DFT results

r²SCAN run on beta-HCoO2, (11-20) surface plane, 11.4 Å film finished: largest local spin magnetic moment μ_spin = 2.744 μB
GGA-PBEsol run on AgS2 (Pa-3, no. 205) finished: electronic DOS in a window of about ±0.4 eV centered on the Fermi energy = 0.434 states/eV per atom
N12 run on K2H4CdCr2O10 (P-1, no. 2) finished: computed maximum gap around the Fermi energy = 2.723 eV, computed highest occupied to lowest unoccupied eigenvalue gap = 2.723 eV
HSE run on In7GaP6As2 (Pm), neutral As-on-P antisite (site 1 of 6), 32-atom cell finished: computed maximum gap around the Fermi energy = 1.115 eV, computed highest occupied to lowest unoccupied eigenvalue gap = 1.115 eV
evGW0@PBEsol run on wurtzite-derived CdGeN2 finished: computed band gap = 2.0 eV
HSE run on CaSnN2 (R-3m), (11-20) surface, 13.2 Å film finished: computed band gap = 1.5 eV [measured: bulk CaSnN2 (R-3m): band gap = 2.3 eV (UV-vis diffuse reflectance)]
rev-vdW-DF2 run on Ga2PAs (Pm) finished: computed maximum gap around the Fermi energy = 0.905 eV, computed highest occupied to lowest unoccupied eigenvalue gap = 0.905 eV [measured: Ga2PAs (alloy, F-43m): band gap = 2.0 eV (300 K)]
GGA-PBEsol run on In2CaTe3S (C2, no. 5) finished: mean atomic volume = 31 Å3/atom
r²SCAN+D4 run on Ga2In3N5 (R3m, no. 160), S substituting for N (S_N) (site 3 of 5), 20% S (remark: doubtful) finished: total magnetization of the cell = 0.292 μB, largest local spin magnetic moment μ_spin = 0.072 μB
r²SCAN run on Cr2Rh5 (C2/c), (001) surface, 16.9 Å film (remark: doubtful) finished: total magnetic moment per atom = 0.5 Bohr magnetons per atom
BEEF-vdW run on FeSi2 (P4/mmm), Re substituting for Fe, 1 in 8 finished: ΔE_sub = 0.9 eV
r²SCAN run on WMoRb2Br12 (R-3m, no. 166) finished: mean atomic volume = 34 Å3/atom
MS-B86bl run on PtPdTe3Se (P3m1), sheet, 3 layers (remark: doubtful) finished: vacuum work function = 5.1 eV
GGA-PBEsol run on SnY4Te4 (C2/m, no. 12), (010) surface plane, 8.6 Å film finished: γ_surf = 0.8 J/m^2
r²SCAN run on Hf4CaSr3O12 (Pm, no. 6), Lu substituting for Hf (Lu_Hf) (site 2 of 2), 1 in 8 finished: cell parameter a = 5.728 Å, lattice constant b = 8.150 Å, c-axis length = 5.803 Å, average distance from the impurity site to the 6 nearest atoms = 2.156 Å, change in average atomic volume = 0.897 %
HSE run on HfTaGa (Ima2) finished: computed band gap = 0.0 eV